| crystal | space group | functional | result | measured |
|---|---|---|---|---|
| Ge3 Ta5 | I4/mcm | DFT (r2SCAN) | unit-cell edge length a 6.626 Å; length of lattice vector c 12.016 Å | a = 6.6, c = 12.01 Å (α, tetragonal) |
| B33 HfPt | - | optB86b-vdW | unit-cell edge length a 3.372 Å; lattice constant b 10.286 Å; length of lattice vector c 4.279 Å | - |
| LaRhO3 | Pnma | vdW-DF2 | unit-cell edge length a 5.985 Å; lattice constant b 8.100 Å; length of lattice vector c 5.662 Å | a = 3.94 Å (perovskite, only a listed, on the paper's own axes) |
| wurtzite CdS | P63mc | r2SCAN-L | cell volume per atom 25.6 Å3/atom | volume 25.12 Å³/atom (diffraction) |
| zincblende gallium monoarsenide | F-43m | DFT-PBE | frequency of the q = 0 transverse optical mode 252 cm⁻¹ | zone-centre TO phonon 8.1 THz |
| orthorhombic palladium disulfide | - | DFT-PBEsol | length of lattice vector c 7.528 Å | a = 5.46, b = 5.541, c = 7.531 Å (powder, on the paper's own axes) |
| rhombohedral perovskite caesium germanium iodide | - | optB86b-vdW | cell volume per atom 41.9 Å3/atom | volume 42.79 Å³/atom (293 K, diffraction) |
| Sr-åkermanite (distrontium magnesium disilicate) | P-42₁m | HSEsol | theoretical Eg^dir 6.60 eV | - |